SrGa$_{3}$Si in I4mm, using the SrAl$_{3}$Si cell parameters | hybrid DFT (HSE06) | calculated electronic band gap: 0.00 eV
InAlPSb in P$\bar{4}$m2 | hybrid DFT (HSE06) | calculated electronic band gap: 0.87 eV
BaPbS2 in Pm, on the lattice of BaSnS2 | DFT-PBEsol | calculated electronic band gap: 1.24 eV
Pd$_{2}$Cl$_{5}$F$_{3}$ in Cm, (001)-plane biaxial strain: -1.2% | PBE0 | calculated electronic band gap: 2.03 eV
V$_{5}$Al in Cmmm, using the Nb$_{5}$Al cell parameters | r2SCAN+D3(BJ)-ATM | calculated electronic band gap: 0.00 eV
low-cristobalite GaPO$_{4}$ | hybrid DFT (HSE06) | calculated electronic band gap: 6.61 eV [experiment: GaPO4 (P3121): band gap = 7.1 eV]
MgCd2Zn3Se6 in Cm | DFT-PBEsol | calculated electronic band gap: 0.95 eV
Zn$_{2}$Al$_{3}$GaO$_{8}$ in R$\bar{3}$m | hybrid DFT (HSE06) | calculated electronic band gap: 5.54 eV
Cu$_{2}$SnS$_{3}$ in Imm2, (001)-plane biaxial strain: -1% | DFT (r2SCAN) | calculated electronic band gap: 0.00 eV
Cu$_{2}$CdSnS$_{2}$Se$_{2}$ in Fmm2 | DFT (LDA) (remark: doubtful: the gap is so narrow that the bands may be crossed or inverted) | calculated electronic band gap: 0.02 eV
C in R$\bar{3}$m, [0001] axis strained by +3.6%, remaining dimensions unchanged | DFT (LDA) | calculated electronic band gap: 0.00 eV [experiment: unstrained C (phase not stated): band gap = 5.4 eV]
BaSnZnSb2 in Cmc21 | hybrid DFT (HSE06) | calculated electronic band gap: 0.00 eV
Y$_{2}$SnTe$_{4}$ in C2/m | TASK | calculated electronic band gap: 1.07 eV
ThOsH$_{6}$ in R$\bar{3}$m, at 2 GPa | DFT (r2SCAN) | calculated electronic band gap: 2.44 eV
α-PbF$_{2}$ in Pnma | DFT-PBEsol | calculated electronic band gap: 4.19 eV [experiment: PbF2 (CaF2 type, Fm-3m): band gap = 5.0 eV (approximate)]
AgHg$_{2}$GaTe$_{4}$ in I$\bar{4}$2m, +2.4% (001) biaxial strain, out-of-plane dimension fixed | hybrid DFT (HSE06) | calculated electronic band gap: 0.39 eV